Computed values

| compound | space group | functional | remark | result | expt. |
|---|---|---|---|---|---|
| Li2CO3 | C2 | HSE | - | theoretical band gap 7.24 eV | Li2CO3 (C2/c): optical gap 7.5 eV (roughly, between 7.1 and 7.6 eV by the onset's assumed shape, at 295 K, by reflection electron energy loss spectroscopy) |
| BGe2Os3Zr3 | P-62m, no. 189 | r²SCAN | - | volume 15.4 Å³/atom | - |
| matlockite-type ClEuO | - | r²SCAN | - | largest atomic moment 6.00 μB; magnetisation 1.31 T; size of the spin polarisation at Fermi level 100 %; lead of parallel spins over the best other order 1 meV per magnetic atom | - |
| AlLaPt2Sn | P4/nmm, no. 129 | r²SCAN | - | net moment 0.00 μB/atom | - |
| C4Ti3V | Pm-3m, no. 221 | r²SCAN | - | density 5.14 g/cm³; energy above competing phases 26 meV/atom; cohesive energy 7.01 eV/atom; states at Fermi level 0.29 per eV per atom | - |
| tetragonal perovskite Cl3CsSr | - | HSE | - | theoretical band gap 6.62 eV | - |
| ScSi2Y2 | P4/mbm, no. 127 | r²SCAN | - | energy of formation -0.83 eV/atom | - |
| Au2MgO4Rh | P2/m, no. 10 | r²SCAN | the magnetic order is undecided | largest atomic moment 0.13 μB; magnetisation 0.04 T; size of the spin polarisation at Fermi level 21 %; lead of parallel spins over the best other order 2 meV per magnetic atom | - |
| AgF6U | P4_2/mcm, no. 132 | r²SCAN | - | energy of formation -3.17 eV/atom | - |
| K3Na2Se4I | R-3m | HSE06, on r²SCAN+rVV10's cells | - | HSE06 gap's slope with pressure 17.0 meV per GPa | - |
| Cu3I3PtTe2 | P-3m1, no. 164 | HSE | - | theoretical least direct gap 0.76 eV | - |
| Ce2Ni7-type La2Ni7 | - | r²SCAN | - | density 8.66 g/cm³; energy above competing phases -1 meV/atom; cohesive energy 4.75 eV/atom; states at Fermi level 0.68 per eV per atom | density 8.345 g/cm³ (Ce2Ni7 type, single crystal, 293 K, X-ray density, single-crystal X-ray diffraction) |